Calculated properties

Ag$_{3}$Cu$_{2}$PdSn$_{2}$ [Pm], +1% biaxial strain in (100), no Poisson relaxation
functional: GGA-PBEsol
mean nearest-neighbour distance: 2.760 Å
shortest Pd nearest-neighbour distance: 2.705 Å
longest Pd bond length in the first coordination shell: 3.063 Å

B$_{4}$KNa$_{7}$O$_{10}$ [P1]
functional: PBE+D3(BJ)
remark: doubtful
harmonic average of the effective mass of holes over crystal directions: 5.665 m_e

InPbSi [P6$_{3}$/mmc]
functional: r²SCAN
ΔH$_{f}$: 0.4 eV atom⁻¹

EuGe2-type CaSi$_{2}$ [P$\bar{3}$m1], (11$\bar{2}$0) biaxial strain, ε = -1.5%
functional: GGA-PBEsol
length of lattice vector a: 3.836 Å
unit-cell edge length c: 4.760 Å
mass per unit volume: 2.603 g/cc
mean nearest-neighbour distance: 2.556 Å
shortest Si nearest-neighbour distance: 2.360 Å
longest Si bond length in the first coordination shell: 2.382 Å
expt.: unstrained CaSi2 (C12, R-3m): density 2.5 g/cm³; unstrained CaSi2 (P-3m1): a = 3.85, c = 5.2 Å (diffraction)

Cd$_{4}$SSe$_{3}$ [Cm]
functional: LDA
mean atomic volume: 26 A^3/atom

Co$_{8}$NbTi$_{3}$ [R3m], (11$\bar{2}$0) biaxial strain, ε = +1.5%
functional: GGA-PBEsol
E$_{strain}$: 6.658 meV per atom
avg. in-plane stress (+ = tension): 6.470 GPa

ilmenite AgO$_{3}$Sb [R$\bar{3}$]
functional: GGA-PBE
remark: doubtful: the gap is so narrow that the bands may be crossed or inverted
theoretical minimum vertical band gap: 0.160 eV
expt.: AgO3Sb (Fd-3m): band gap 2.3 eV (powder, spectroscopic ellipsometry)

Sn3SiO8 [P2/m], at 20 GPa
functional: r²SCAN
harmonic average of the effective mass of holes over crystal directions: 1.905 m_e

BaO$_{6}$SrZr$_{2}$ [Amm2], (001) biaxial strain, ε = +4.5%
functional: rigid-ion Morse (force field)
mean atomic volume: 15 A^3/atom

AgScSn [P$\bar{6}$2m]
functional: rSCAN
remark: doubtful: it includes the strain energy of another functional's geometry
ΔH$_{f}$: -0.5 eV atom⁻¹

Mo$_{3}$S$_{8}$W [Imm2]
functional: GFN1-xTB (tight binding)
remark: doubtful: it relaxed to a cell whose proportions differ from the given one's by over 8%
mean atomic volume: 18 A^3/atom

Au$_{2}$GeS$_{4}$Zn [I$\bar{4}$2m]
functional: PET-MAD-S 1.6 (machine-learned potential)
ΔH$_{f}$: -0.3 eV atom⁻¹

O$_{2}$Si [Fd$\bar{3}$m]
functional: GW (G0W0@PBE)
theoretical minimum vertical band gap: 8.488 eV
expt.: O2Si (P42/mnm): optical gap 8.75 eV (single crystal, 290 K, optical absorption threshold)

AlN$_{6}$Sc$_{4}$Y [C2]
functional: GGA-PBE
harmonic average of the effective mass of holes over crystal directions: 0.388 m_e
G$_{Hill}$: 135.2 GPa
Hill-averaged Young's modulus: 328.3 GPa

M'-O$_{4}$TaY, (010) biaxial strain, ε = +2.4%
functional: GGA-PBEsol
length of lattice vector a: 5.227 Å
unit-cell parameter b: 5.300 Å
unit-cell edge length c: 5.414 Å
mass per unit volume: 7.444 g/cc
mean nearest-neighbour distance: 1.991 Å
shortest Ta nearest-neighbour distance: 1.883 Å
expt.: O4TaY (M' monoclinic, P2/c): a = 5.295, b = 5.46, c = 5.108 Å (300 K, P2/a setting, powder XRD, on the paper's own axes), density 7.55 g/cm³ (lightly doped phosphor)

Cd$_{4}$S$_{5}$Sr [R$\bar{3}$m], at 6 GPa
functional: GGA-PBEsol
mean atomic volume: 20 A^3/atom

BiMnSn [Fmmm], (010) biaxial strain, ε = -0.75%
functional: LDA
N(E) within ~0.2 eV of E$_{F}$: 0.603 states/eV per atom
degree of spin polarisation around E$_{F}$: -12.94 %
largest local magnetic moment (spin contribution): 3.296 μB
E$_{strain}$: 0.981 meV per atom
avg. in-plane stress (+ = tension): -0.951 GPa

Ag$_{4}$BaLa [F$\bar{4}$3m]
functional: GGA-PBE
N(E) within ~0.2 eV of E$_{F}$: 0.857 states/eV per atom

3C-SiC [F-43m], at 12 GPa
functional: GW (G0W0@PBE)
theoretical E$_{gap}$: 2.2 eV
expt.: SiC (β, sphalerite, F-43m) at ambient pressure: band gap 2.3 eV (298 K)

B2 NiSi
functional: vdW-DF2
mean atomic volume: 12 A^3/atom
expt.: NiSi (Pnma): volume 12.10 Å³/atom (diffraction)

VTiGe2Si2 [F222]
functional: PET-OMat-S (machine-learned potential)
lowest zone-centre optic mode frequency (negative when imaginary): 119.8 cm⁻¹

GaInSe$_{2}$ [P4/mmm]
functional: LDA
Debye characteristic temperature from elastic data: 239.8 K

SrPrMn2O6 [Pmn21]
functional: PBE+U
mean atomic volume: 12 A^3/atom

CdGeH$_{2}$O$_{4}$ [Pm], (001) biaxial strain, ε = -2%
functional: r²SCAN
harmonic average of the effective mass of holes over crystal directions: 1.520 m_e

LaNi$_{2}$S$_{6}$Y [P4/mmm]
functional: GGA-PBE
ΔH$_{f}$: -0.9 eV atom⁻¹

Ag$_{2}$GePbS$_{4}$ [Ama2]
functional: GGA-PBEsol
mass per unit volume: 5.369 g/cc
mean nearest-neighbour distance: 2.348 Å
length of lattice vector a: 7.511 Å
unit-cell parameter b: 7.375 Å
unit-cell edge length c: 13.93 Å

Co$_{2}$NiRu [P4/mmm]
functional: SCAN
remark: doubtful: it includes the strain energy of another functional's geometry
ΔH$_{f}$: 0.1 eV atom⁻¹

Nb$_{2}$O$_{9}$PbSb$_{2}$ [I4/mmm]
functional: PBE+D3(BJ)
harmonic average of the effective mass of holes over crystal directions: 0.770 m_e

Sc2O2Se [I4/mmm]
functional: GGA-PBEsol
electron effective mass: 2.91 m_e

Hg$_{3}$Se$_{2}$Te [P3m1]
functional: Stillinger-Weber (force field)
mean atomic volume: 30 A^3/atom

GeSb$_{2}$Se$_{2}$Te$_{2}$ [R3m], +1% axial strain in the [11$\bar{2}$0] direction
functional: rev-vdW-DF2
mean atomic volume: 29 A^3/atom

CaNi$_{2}$Si$_{2}$ [I4/mmm]
functional: GGA-PBEsol
ρ × λ parallel to the c axis: 10.88 10⁻¹⁶ Ω m²